First-principles data

## ordered Mg0.25Cd0.25Zn0.5O(010) surface (Cm), 6.7 Å thick film
HSE06@PBE results
VBM depth below vacuum: 7.13 eV

## Mg2AgAu (Fm-3m)
DFT (r2SCAN) results
D(E) averaged from about 0.4 eV below to about 0.4 eV above EF: 0.261 states/eV per atom
alloy formation enthalpy from the Pm-3m parent compounds MgAg and MgAu: -22.22 meV per atom

## AlB5N6 (R3), Si dopant on a N site (site 1 of 4), site fraction 1/24
DFT (PBEsol) results
ΔE_sub: 11.10 eV

## ordered In0.75Ga0.25As (P3m1)
DFT (PBEsol) results
remark: doubtful: the cell and its end members may not have kept one structure
alloy formation enthalpy from the P63mc parent compounds InAs and GaAs: 21.60 meV per atom

## ordered Sc0.5Al0.5N(110) surface (P4/mmm), 6.5 Å thick film
DFT (PBE) results
nearest-neighbor distance averaged over all atoms: 2.077 Å
distance between the top and bottom atomic planes of the slab: 4.411 Å
shortest interatomic distance: 1.964 Å

## Janus PtSSe (P3m1)
DFT (LDA) results
remark: doubtful
D(E) averaged from about 0.2 eV below to about 0.2 eV above EF: 0.169 states/eV per atom

## vacancy-ordered double perovskite cesium hexachlorotellurate(IV) (Fm-3m), (111)-oriented surface, 12.1 Å thick film
HSE06@PBE results
computed lowest direct band-gap energy E_dir: 3.635 eV

## Mn2NiAg (P4/mmm)
MACE-MPA-0 (machine-learned potential) results
G_VRH: 46.72 GPa
Hill-averaged Young's modulus: 123.3 GPa
c11: 169.7 GPa
c12: 63.83 GPa
c13: 105.8 GPa
c33: 134.8 GPa

## Nb4C4N (Cm)
PET-OMat-S (machine-learned potential) results
average volume per atom: 12.2 Å³ per atom

## zincblende Si0.5Ge0.5(110) surface (F-43m), 5.9-Å-thick slab passivated with hydrogen
DFT (PBE) results
VBM depth below vacuum: 4.79 eV

## aluminum orthoniobate (Cmmm)
CHGNet 0.3.0 (machine-learned potential) results
average volume per atom: 10.7 Å³ per atom

## yttrium sesquioxide(0001) surface (R-3c), 12.5 Å thick film
DFT (LDA) results
CBM depth below vacuum: 1.29 eV
measured: Y2O3 (Ia-3): electron affinity 1.84 eV

## cubic perovskite CsHgCl3, neutral interstitial Cs, 40-atom supercell, referenced to the pure elements
DFT (PBEsol) results
remark: doubtful
E_form: -1.60 eV

## NaBeSb (P6_3/mmc), neutral vacancy on the Sb sublattice, 24-atom supercell at -1.6% (0001) epitaxial strain
DFT (LDA) results
remark: doubtful: the moment doesn't fit the electron count, so bands are partly filled on this k-mesh
total spin magnetic moment of the cell: 0.711 μB
largest local magnetic moment (spin contribution): 0.018 μB

## Zn2SiO4 (Pbam), (010) surface, 4.7 Å film
DFT (PBEsol) results
E_surf: 1.06 J m-2

## O3I (P-1), 2D sheet, 1-layer slab
SevenNet-l3i5 (machine-learned potential) results
remark: doubtful: it includes the strain energy of another functional's geometry
formation energy from the elements: -0.10 eV atom⁻¹

## LuScSi2O7 (C2), P dopant on an O site (site 3 of 4), site fraction 1/21
DFT (PBEsol) results
lattice parameter a: 6.755 Å
unit-cell edge length b: 8.701 Å
lattice constant c: 4.750 Å
⟨dNN⟩ (dopant site, 2-fold coordination): 2.172 Å
relative variation of the volume per atom: 3.253 %

## Y5In3O12 (P1)
DFT (r2SCAN) results
average distance from Y to its 6 nearest neighbors: 2.307 Å

## PtSn4(110) surface (Ccce), 11.2 Å thick film
r2SCAN+rVV10 results
remark: doubtful: it includes the strain energy of another functional's geometry
E_surf: 0.84 J m-2

## ordered Mg0.5Zn0.5S0.5Se0.5(11-20) surface (P3m1), 8.1 Å thick film
PBEsol+D3(BJ) results
VBM depth below vacuum: 6.20 eV

## 2H-TaSe2 (P63/mmc), neutral Se vacancy, 24-atom cell
DFT (r2SCAN) results
remark: doubtful
D(E) averaged from about 0.4 eV below to about 0.4 eV above EF: 0.442 states/eV per atom

## Li2Sn5 (P4/mbm), Bi dopant on a Sn site (site 2 of 2), dopant: Bi, 5%
DFT (r2SCAN) results
remark: doubtful
D(E) averaged from about 0.4 eV below to about 0.4 eV above EF: 0.359 states/eV per atom

## face-centered cubic elemental ruthenium, neutral vacancy, 27-atom supercell, referenced to the pure elements
GFN1-xTB (tight binding) results
E_form: 0.67 eV

## GeSb2S4 (R3m), P substituting for S (site 3 of 4), 1 in 16
rev-vdW-DF2 results
ΔE_sub: 1.08 eV

## In2GaN2As (C2), Se substituting for N (next to 2 Ga and 2 In), 1 in 10
DFT (PBEsol) results
D(E) averaged from about 0.4 eV below to about 0.4 eV above EF: 0.128 states/eV per atom

## CdSnS3 (R32), Hf substituting for Sn, 1 in 6
DFT (PBEsol) results
lattice parameter a: 6.588 Å
lattice constant c: 17.49 Å
⟨dNN⟩ (dopant site, 6-fold coordination): 2.540 Å
relative variation of the volume per atom: -0.378 %

## 3C-carborundum(110) surface, 15.4-Å-thick slab passivated with hydrogen
DFT (PBEsol) results
VBM depth below vacuum: 5.06 eV

## TaTi3Se8 (P-3m1)
PBE+D3(BJ) results
D(E) averaged from about 0.4 eV below to about 0.4 eV above EF: 0.378 states/eV per atom

## Sr5SbP2O12 (P2/m)
DFT (PBEsol) results
formation energy from the elements: -2.52 eV atom⁻¹

## ordered Hf0.25Zr0.75S2 (C222)
DFT (LDA) results
formation energy from the elements: -1.61 eV atom⁻¹

## manganese distannide(101) surface (I4/mcm), 4.1 Å thick film
DFT (r2SCAN) results
D(E) averaged from about 0.2 eV below to about 0.2 eV above EF: 0.622 states/eV per atom
spin polarization near the Fermi level: -44.83 %
largest local magnetic moment (spin contribution): 3.452 μB

## rocksalt gallium monoarsenide (Fm-3m)
DFT (LDA) results
average volume per atom: 18.7 Å³ per atom
measured: GaAs (F-43m): volume 22.59 Å³/atom (diffraction)